{"compound": "Sc2O2(SO4)", "space_group": "C222", "method": "PBE0", "atomic volume [Å³/atom]": 15}
{"compound": "Np₂Zr₃Si₄", "space_group": "P2₁/c, monoclinic", "method": "r²SCAN", "net magnetization [μB/atom]": 0.0}
{"compound": "YHg", "space_group": "Pm-3m", "system": "no spin", "method": "r²SCAN", "calculated density [g/cm^3]": 9.45, "cohesive energy [eV per atom]": 2.88, "DOS at the Fermi level [per eV per atom]": 0.67}
{"compound": "Mn₂Mo₃O₈", "space_group": "R3m, rhombohedral", "method": "r2SCAN+U", "net magnetization [μB/atom]": 0.0}
{"compound": "ScHf2Ta2N4", "space_group": "R-3m", "method": "r²SCAN", "net magnetization [μB/atom]": 0.0}
{"compound": "LiSrP₇", "space_group": "P2₁3, cubic", "method": "r2SCANh", "atomic volume [Å³/atom]": 26}
{"compound": "Mn2OsO3(OH)3", "space_group": "P63cm", "method": "r2SCAN+rVV10", "E_form [eV per atom]": -1.4}
{"compound": "CsKPt₃Se₄", "space_group": "Fdd2, orthorhombic", "method": "HSE", "computed Eg^dir [eV]": 2.29}
{"compound": "Cu₃PaS₄", "space_group": "P4̄3m, cubic", "method": "r²SCAN", "atomic volume [Å³/atom]": 23}
{"compound": "Pr2PdTiO6", "space_group": "P21/c", "method": "r²SCAN", "calculated density [g/cm^3]": 6.87, "energy relative to the most stable decomposition products [meV atom⁻¹]": 103}
{"compound": "Zn₃SiAs₂Te₂", "space_group": "P4̄m2, tetragonal", "method": "r2SCAN+rVV10", "calculated density [g/cm^3]": 5.34, "energy relative to the most stable decomposition products [meV atom⁻¹]": 60, "cohesive energy [eV per atom]": 2.96}
{"compound": "CsCuBr₂", "space_group": "Cmcm, orthorhombic", "method": "r²SCAN", "calculated density [g/cm^3]": 4.74, "energy relative to the most stable decomposition products [meV atom⁻¹]": 42, "cohesive energy [eV per atom]": 2.99}
{"compound": "MnCo₂As", "space_group": "Cmcm, orthorhombic", "method": "r²SCAN", "maximum atomic magnetic moment μ_max [μB]": 3.64, "net magnetization [T]": 1.68, "absolute spin polarisation at the Fermi level [%]": 2, "energy gain of the FM state over the most stable alternative spin configuration [meV per magnetic atom]": 14}
{"compound": "Cs₂VAsO₅", "space_group": "Pma2, orthorhombic", "method": "derived from G0W0 from HSE06", "band gap increase from HSE06 to G0W0 [eV]": 1.55}
{"compound": "Cs2Ag2ZrSe4", "space_group": "C222", "method": "HSEsol", "computed E_gap [eV]": 2.7}
{"compound": "EuCdSbH", "space_group": "P4/nmm", "system": "U: 5, valence: 2", "method": "r2SCAN+U, with Eu²⁺ and U = 5 eV", "energy position of the topmost occupied 4f state from r²SCAN+U [eV]": -1.8, "energy position of the first unoccupied 4f state from r²SCAN+U [eV]": 8.7}
{"compound": "SrAlGeCl", "space_group": "P3m1, trigonal", "method": "HSE", "computed E_gap [eV]": 1.4}
{"compound": "MnS₂", "space_group": "P2₁/c, monoclinic", "method": "GGA-PBE", "atomic volume [Å³/atom]": 14, "expt.": "MnS2 (Pa-3): volume = 18.76 Å³/atom (diffraction)"}
{"compound": "MnSiF₆", "space_group": "P312, trigonal", "method": "r2SCAN+U", "net magnetization [μB/atom]": 0.0}
{"compound": "RbNaIrO₄", "space_group": "P1̄, triclinic", "system": "transition: Néel", "method": "r2SCAN fit to orders, mean field", "mean-field T_N from exchange constants fitted to magnetic orderings [K]": 615}
{"compound": "CsCoCl₃", "space_group": "P6₃/mmc, hexagonal", "method": "r2SCAN+U", "energy difference ΔE = E(AFM) − E(FM) with both states in the same structure [meV per magnetic atom]": -5.2, "Δ(E_↑↓ − E_↑↑) per 1% increase in cell volume [meV per magnetic atom]": 0.46, "ferromagnetic moment size normalised to that in the antiparallel configuration": 1.00, "excess volume ΔV/V of the FM configuration over the antiparallel configuration [%]": 0.30, "absolute change in the FM–AFM energy difference for a 1% volume increase [meV per magnetic atom]": 0.46, "magnitude of the critical volume strain for the energy crossover of the two magnetic orderings [%]": 11.0}
{"compound": "MnSbO₄", "space_group": "I4₁md, tetragonal", "method": "r2SCAN+rVV10", "calculated density [g/cm^3]": 6.10, "energy relative to the most stable decomposition products [meV atom⁻¹]": -10, "cohesive energy [eV per atom]": 4.79, "DOS at the Fermi level [per eV per atom]": 0.12}
{"compound": "Zn(OH)₂", "space_group": "Aea2, orthorhombic", "method": "r2SCAN+rVV10", "calculated density [g/cm^3]": 3.67, "energy relative to the most stable decomposition products [meV atom⁻¹]": 29, "cohesive energy [eV per atom]": 3.69, "expt.": "Zn(OH)2 (orthorhombic, P212121): density = 3.05 g/cm³ (298 K)"}
{"compound": "K₈Sb₃", "space_group": "P3̄m1, trigonal", "method": "r²SCAN", "E_form [eV per atom]": -0.5}
{"compound": "Y₃UOs₄", "space_group": "Im3̄m, cubic", "method": "r²SCAN", "computed E_gap [eV]": 0.0}
{"compound": "SrCaRu₂O₆", "space_group": "Pmc2₁, orthorhombic", "method": "r²SCAN", "E_form [eV per atom]": -2.1}
{"compound": "Th₂IrCl₂", "space_group": "P3̄m1, trigonal", "method": "r2SCAN+rVV10", "ħω_p (minimum over directions) [eV]": 0.39, "max. eigenvalue of the ωp tensor [eV]": 3.08, "Fermi velocity (RMS average) [10⁵ m/s]": 3.44, "ρλ product [10⁻¹⁶ Ω m²]": 26.9, "ρ × λ (best axis) [10⁻¹⁶ Ω m²]": 18.1, "(ρλ)_max (worst axis) [10⁻¹⁶ Ω m²]": 990.8}
{"compound": "Co₉H", "space_group": "I4/mmm, tetragonal", "method": "r²SCAN", "calculated density [g/cm^3]": 8.82, "cohesive energy [eV per atom]": 4.45, "DOS at the Fermi level [per eV per atom]": 0.64}
{"compound": "K₂NiSe₂", "space_group": "Ibam, orthorhombic", "method": "r²SCAN", "net magnetization [μB/atom]": 0.0}
{"compound": "AgNO₂", "space_group": "Imm2, orthorhombic", "method": "r2SCAN+rVV10", "net magnetization [μB/atom]": 0.0}
{"compound": "Mn4NF5", "space_group": "P1", "method": "r2SCAN+U", "calculated density [g/cm^3]": 3.52, "energy relative to the most stable decomposition products [meV atom⁻¹]": 140}
{"compound": "ZrNi₃", "space_group": "P6₃/mmc, hexagonal", "method": "GGA-PBE", "E_form [eV per atom]": -0.5}